Calculated properties

When tetragonal Ba$_2$TiSe$_2$S$_2$ [I4/mmm] is calculated with r²SCAN+rVV10, the volume is 26.5 Å3/atom. When monoclinic YFeSi$_2$ [P2$_1$/m] is calculated with r2SCAN meta-GGA, the volume is 16.3 Å3/atom. When trigonal Ni$_3$CuGa$_2$ [P-3m1] is calculated with r2SCAN meta-GGA, the volume is 11.5 Å3/atom. We ran r2SCAN meta-GGA on HfTiFe [Imma] and found that its volume is 16.4 Å3/atom. When Bi2ZnF8 [C2/m] is calculated with r2SCAN meta-GGA, the volume is 14.4 Å3/atom. We ran r2SCAN meta-GGA on tetragonal MgNi$_2$RuC [P4/mmm] and found that its volume is 11.5 Å3/atom. When cubic Rb$_2$TlCuF$_6$ [Fm-3m] is calculated with r2SCAN meta-GGA, the volume is 16.7 Å3/atom. When orthorhombic RbAg$_2$NbSe$_4$ [Ama2] is calculated with r²SCAN+rVV10, the volume is 29.5 Å3/atom. We ran r2SCAN meta-GGA on tetragonal Na3SbS4 [P-421c] and found that its volume is 23.3 Å3/atom. In the lab, it shows a volume of 23.39 Å³/atom (diffraction). We ran r2SCAN meta-GGA on tetragonal ordered BaPt$_2$Sn$_{0.5}$Ge$_{1.5}$ [P-4m2] and found that its volume is 21.7 Å3/atom. When C20H22Mo2N2O8 [P-1] is calculated with r²SCAN+rVV10, the volume is 9.6 Å3/atom. We ran r2SCAN meta-GGA on orthorhombic Y$_3$Ir$_2$Ga$_7$ [Cmmm] and found that its volume is 19.3 Å3/atom. We ran r²SCAN+rVV10 on monoclinic MoBi$_2$S [C2/m] and found that its volume is 25.4 Å3/atom. When orthorhombic SrAuBi$_3$ [Pmn2$_1$] is calculated with r²SCAN+rVV10, the volume is 31.3 Å3/atom. We ran r2SCAN meta-GGA on orthorhombic UTcS$_3$ [Pnma] and found that its volume is 18.4 Å3/atom. We ran r2SCAN meta-GGA on hexagonal V$_2$IrC [P6$_3$/mmc] and found that its volume is 11.4 Å3/atom. When rock-salt lead telluride is calculated with r²SCAN+rVV10, the volume is 34.2 Å3/atom. In the lab, it shows a volume of 29.18 Å³/atom (diffraction). We ran r²SCAN+U on tetragonal Li$_2$CeMoO$_4$ [I-4m2] and found that its volume is 12.4 Å3/atom. When Ca2RhPuO6 [P21/c] is calculated with r²SCAN+U, the volume is 12.7 Å3/atom. When Rb2Sm2US6 [C2/m, #12] is calculated with r²SCAN+rVV10, the volume is 30.4 Å3/atom. We ran r2SCAN meta-GGA on tetragonal RbCuC$_2$ [P4$_2$/mmc] and found that its volume is 24.9 Å3/atom. In the lab, it shows a volume of 25.13 Å³/atom (diffraction). When tetragonal Au$_7$GaBi$_2$ [P-4m2] is calculated with r2SCAN meta-GGA, the volume is 20.8 Å3/atom. We ran r2SCAN meta-GGA on tetragonal Ba$_2$Pd$_7$ZnP$_3$ [I-4m2] and found that its volume is 18.6 Å3/atom. We ran r2SCAN meta-GGA on tetragonal Pd$_{14}$AgBi [P4/mmm] and found that its volume is 15.6 Å3/atom.